Computed values

- TiO2(B) [C2/m]: DFT-LDA (remark: doubtful: it includes the strain energy of another functional's geometry) formation energy -3.38 eV/atom; vs measured: TiO2 (rutile, P42/mnm): formation enthalpy = -912 kJ/mol, or -3.15 eV/atom (298 K)
- Al3PAs2 [P3m1], -2% biaxial strain in the (10-10) plane: r2SCAN meta-GGA mean electron effective mass 0.32 m_e
- CaBe2P2 [P-3m1]: HSEsol theoretical smallest direct gap 2.127 eV
- B1 TaC, biaxially strained by +1.6% in the (001) plane: DFT (PBEsol) (remark: doubtful) resistivity from phonons at 300 K (in the basal plane) 20.06 μΩ cm; vs measured: unstrained TaC (fcc, Fm-3m): resistivity = 30 μΩ cm (pyrolytic deposit)
- K2PdC2 [P-3m1], [0001] axis strained uniaxially by +1.5%: DFT (PBEsol) energy relative to the unstrained cell 4.228 meV/atom, uniaxial stress, positive in tension 3.801 GPa
- Sc3InN [Pm-3m], on the lattice of La3InN: AM05 density of states within about 0.2 eV of the Fermi level 0.795 states/eV per atom
- NbSiC2 [P-4m2]: r2SCAN meta-GGA density 4.863 g/cm³, mean distance to the nearest neighbour 1.967 Å, lattice constant a 3.209 Å, lattice constant c 4.808 Å, mean distance from the Nb site to its 4 nearest neighbours 2.090 Å
- C54 TiSi2: DFT (PBEsol) bulk modulus 153 GPa; vs measured: bulk modulus = 148.9 GPa (single crystal, Hill average of Nakamura's measured elastic constants)
- WMo3 [P4/mmm]: PW91 density of states within about 0.2 eV of the Fermi level 0.555 states/eV per atom, mean Fermi velocity 4.670 10⁵ m/s
- MgZnO2 [P3m1], +1% biaxial strain in the (0001) plane: DFT (PBEsol) elastic constant C33 146.4 GPa, elastic constant C44 46.35 GPa, energy relative to the unstrained cell 1.168 meV/atom, mean in-plane stress, positive in tension 1.876 GPa, Poisson's ratio (Hill average) 0.350, longitudinal speed of sound in a polycrystal 6.547 km/s
- half-Heusler HfNiSn [F-43m]: PET-OMAD-S (machine-learned potential) volume 18.4 Å³/atom; vs measured: volume = 18.76 Å³/atom (diffraction)
- SnSi3 [P3m1], -1.6% biaxial strain in the (0001) plane: DFT (PBEsol) elastic constant C44 34.59 GPa, energy relative to the unstrained cell 6.515 meV/atom, mean in-plane stress, positive in tension -2.778 GPa, Poisson's ratio (Hill average) 0.290, longitudinal speed of sound in a polycrystal 6.020 km/s, transverse speed of sound in a polycrystal 3.275 km/s